C4H10Br2CuN10 (P-1), at 8 GPa by HSE06+D3(BJ) → volume 8.5 Å³/atom [experiment: C4H10Br2CuN10 (P-1) at ambient pressure: volume = 11.06 Å³/atom (295 K, diffraction)]
brannerite-type zinc metavanadate (C2/m, monoclinic), -1.5% biaxial strain in the (010) plane by DFT-PBEsol → volume 10.6 Å³/atom [experiment: unstrained ZnV2O6 (C2): volume = 11.07 Å³/atom (diffraction)]
C28H26Si2 (P-1, triclinic) by SevenNet-0+D3(BJ) (machine-learned potential) → volume 10.8 Å³/atom [experiment: volume = 11.02 Å³/atom (296 K, diffraction)]
SrMoSe4 (I41/amd) by optB88-vdW → volume 32.5 Å³/atom
HfTi2Te6 (P-31m), +2.4% biaxial strain in the (0001) plane by r²SCAN+D3(BJ) → volume 29.2 Å³/atom
delafossite copper indium oxide (R-3m, rhombohedral) by DFT-HSE06 → volume 13.7 Å³/atom [experiment: volume = 13.60 Å³/atom (diffraction)]
Pt2AgAuGa4 (Pm, monoclinic) by DFT-PBEsol → volume 16.4 Å³/atom
TiSn3S6Te2 (P3m1, trigonal) by rev-vdW-DF2 → volume 24.1 Å³/atom
MgCd2Te3 (Cc, monoclinic) by DFT-r2SCAN → volume 34.7 Å³/atom
C2Cl6Zn (P2_1/c, monoclinic), at 2 GPa by HSE06+D3 → volume 22.3 Å³/atom
In3BP3As (Amm2) by DFT-r2SCAN → volume 22.5 Å³/atom
RbNa2Au3BiAs (R3m, rhombohedral) by DFT-PBEsol → volume 25.8 Å³/atom